Simulation summary

compound, symmetry, system, theory, remark, result, experiment
Hf4GaO8, F-43m, -0.5% biaxial strain in the (001) plane, r2SCAN meta-GGA, -, electronic density of states near the Fermi level (within about 0.4 eV) 0.227 states/eV per atom; strain energy per atom 0.294 meV atom⁻¹; mean in-plane stress (negative in compression) -0.608 GPa, -
ilmenite-type NiTiO3, -, -1% uniaxial strain along [0001], r2SCAN meta-GGA, -, net magnetic moment μ 0.40 μB per atom, "unstrained NiTiO3 (R-3): saturation moment per atom = 0.446 μB (in a saturating field, 1.5 K, pulsed-field magnetisation)"
CoNi2In3, P4/mmm, -, r2SCAN meta-GGA, -, net magnetic moment μ 0.24 μB per atom, -
Co5Al4, I4/mmm, "-4.5% biaxial strain in the (001) plane, other dimensions held", MEAM (force field), -, strain energy per atom 62.37 meV atom⁻¹; mean in-plane stress (negative in compression) -19.79 GPa, -
LaPtAlO6, P312, -1% biaxial strain in the (10-10) plane, MACE-MPA-0 (machine-learned potential), -, cell volume per atom 13.0 A^3/atom, -
W3Ag2Ni, P4/mmm, -, DFT-LDA, -, cell volume per atom 14.5 A^3/atom, -
SrNiO3, P63mc, "-2.25% biaxial strain in the (11-20) plane, other dimensions held", HSE06 hybrid DFT, -, calculated bandgap 3.03 eV, -
KAgRuCl6, P312, -, MACE-MPA-0 (machine-learned potential), -, lowest zone-centre optic mode frequency (negative when imaginary) 31.08 cm⁻¹, -
PuSe2, P4/nmm, -, TASK, -, net magnetic moment μ 1.66 μB per atom, -
RuIn3, P42/mnm, -1.5% biaxial strain in the (110) plane, PET-MAD-S 1.6+D3(BJ) (machine-learned potential), -, strain energy per atom 6.147 meV atom⁻¹; mean in-plane stress (negative in compression) -3.126 GPa, -
Fe2PdAlC, P4/mmm, -, r2SCAN meta-GGA, -, net magnetic moment μ 0.86 μB per atom, -
C16H15, P-1, at 2 GPa, DD-RSH-CAM, -, calculated min. direct gap 2.373 eV, -
YGa2, I41/amd, -, r2SCAN+SOC, -, electronic density of states near the Fermi level (within about 0.2 eV) 0.426 states/eV per atom, -
Sc3Au2Zn2Sn2, Cm, -, SevenNet-0 (machine-learned potential), -, lowest zone-centre optic mode frequency (negative when imaginary) 19.04 cm⁻¹, -
Si3Sn, Fm-3m, -, WC, -, cell volume per atom 17.7 A^3/atom, -
Pb7Si4C3, R3m, -, r2SCAN meta-GGA, -, enthalpy of formation 0.70 eV/atom, -
Ni4AgPdSn8, C2/m, -1% biaxial strain in the (001) plane, MACE-MPA-0 (machine-learned potential), -, cell volume per atom 20.0 A^3/atom, -
NiAu2Sn4, C2/m, -, r2SCAN meta-GGA, -, a-axis lattice constant 12.76 Å; cell length b 4.125 Å; cell parameter along the c axis 6.836 Å; ρ 10.07 g/cm3; ⟨dNN⟩ 2.660 Å; lattice parameter β (conventional cell) 121.8 degrees, -
B4 MgS, -, -, DFT (PBEsol), -, calculated min. direct gap 3.317 eV, -
Ni4In2Sn, R-3m, -, DFT (PBEsol), -, electronic density of states near the Fermi level (within about 0.2 eV) 0.849 states/eV per atom, -
Hf4Pt3Ag, Pm, -, SevenNet-0 (machine-learned potential), -, Hill-averaged shear modulus GH 24.21 GPa; polycrystalline Young's modulus (Hill) 68.35 GPa; Poisson's ratio (Voigt–Reuss–Hill average) 0.412; polycrystalline longitudinal sound velocity 3.265 km s⁻¹; S-wave velocity of the polycrystalline material 1.264 km s⁻¹; θD from elastic constants 159.1 K, -
SO2, Aea2, -, DFT-LDA, -, conduction-band effective mass 1.61 m₀, -
Zr6PdSe2, P-62m, at 5 GPa, DFT (PBEsol), -, calculated bandgap 0.00 eV, -
LiLa2AgO2S2, P-4m2, -, SevenNet-l3i5 (machine-learned potential), -, cell volume per atom 18.4 A^3/atom, -
Sr3Fe2O4Cl2, I4/mmm, -, r2SCAN+rVV10, -, cell volume per atom 15.8 A^3/atom, -
Cs3KRb2O6, Imm2, -, HSE06 hybrid DFT, -, calculated bandgap 3.16 eV, -
Lu6Te2S, C2/m, -, r2SCAN meta-GGA, -, ρ 8.868 g/cm3; ⟨dNN⟩ 2.863 Å; a-axis lattice constant 14.68 Å; cell length b 3.829 Å; cell parameter along the c axis 9.307 Å; lattice parameter β (conventional cell) 106.8 degrees, -
In2Ga2AsSb3, R-3m, -1.5% uniaxial strain along [0001], AM05, doubtful, electronic density of states near the Fermi level (within about 0.2 eV) 0.595 states/eV per atom, -
TaNbI6Br2, C2, "+1.5% uniaxial strain along [010], other dimensions held", rVV10, doubtful, reciprocal of the direction-averaged inverse hole effective mass 0.823 m₀, -
Sc2TiNbGe2, P-4m2, -, HSE06 hybrid DFT, -, electronic density of states near the Fermi level (within about 0.2 eV) 0.433 states/eV per atom, -
Sn6H18F2N2Pd, C2/m, at 6 GPa, HSE06 hybrid DFT, -, calculated min. direct gap 2.888 eV, -
LuZnGe, P63/mmc, -, r2SCAN meta-GGA, doubtful: it relaxed to a cell whose proportions differ from the given one's by over 8%, cell volume per atom 19.1 A^3/atom, -